| compound | symmetry | system | method | remark | result | measured |
|---|---|---|---|---|---|---|
| HgMg3Te2Se2 | Amm2 | - | DFT (LDA) | - | formation enthalpy -0.80 eV per atom | - |
| CsPbCO3F | P-6m2 | +1% biaxial strain in the (0001) plane | SCAN | - | calculated electronic band gap 3.93 eV | unstrained CsPbCO3F (P-6m2): band gap = 4.1 eV (experimental value quoted from Tran et al. 2014) |
| HfTaTi2N4 | Cmmm | - | rSCAN | doubtful: it includes the strain energy of another functional's geometry | formation enthalpy -1.77 eV per atom | - |
| Ge2SeTe | R3m | ε_[1-100] = -1.5%, uniaxial | DFT (LDA) | - | minimum optical phonon frequency ω_min at the Γ point (imaginary modes negative) 58.91 cm⁻¹ | - |
| Ir6SiGe | I-42m | uniaxial strain ∥ [001]: +2.25%, transverse dimensions constant | DFT-HSE06 | - | minimum optical phonon frequency ω_min at the Γ point (imaginary modes negative) 62.91 cm⁻¹ | - |
| Mg2HgZnTe4 | Pmm2 | ε_biax = +0.8% in the (100) plane | DFT-HSE06 | - | calculated direct band gap 1.722 eV | - |
| Zr3S4Te2 | P-3m1 | -0.5% biaxial strain in the (0001) plane | rVV10 | - | DOS near E_F (about ±0.2 eV) 0.280 states/eV per atom; ΔE vs. the undeformed cell 0.589 meV atom⁻¹; average in-plane stress (tensile positive) -0.568 GPa | - |
| Zr2AgCu | P4mm | - | EAM (force field) | - | minimum optical phonon frequency ω_min at the Γ point (imaginary modes negative) 112.6 cm⁻¹ | - |
| ReAlSn | I4mm | - | WC | doubtful: the gap is so narrow that the bands may be inverted | average electron effective mass 0.39 m₀ | - |
| GaAlB2P4 | Amm2 | - | revM06 | - | calculated electronic band gap 2.68 eV | - |
| delafossite PdCoO2 | R-3m | ε_biax = -1.6% in the (10-10) plane | HSEsol+SOC | - | calculated electronic band gap 0.00 eV | unstrained PdCoO2 (R-3m): band gap = 0 eV (a metal, no gap) |
| Ni2PdCu3P6 | R-3 | - | mBEEF | - | DOS near E_F (about ±0.4 eV) 0.311 states/eV per atom | - |
| MgPbS2 | C2/m | - | DFT-PBEsol | - | cell volume per atom 21.6 Å^3/atom | - |
| Cs2HgS2 | I4/mmm | - | BEEF-vdW | - | cell volume per atom 45.6 Å^3/atom | - |
| Pd3TeS2Se3 | P3m1 | - | DFT (LDA) | - | DOS near E_F (about ±0.2 eV) 0.462 states/eV per atom | - |
| Nb2CSi | Imm2 | - | PET-MAD-S 1.6 (machine-learned potential) | - | formation enthalpy -0.29 eV per atom | - |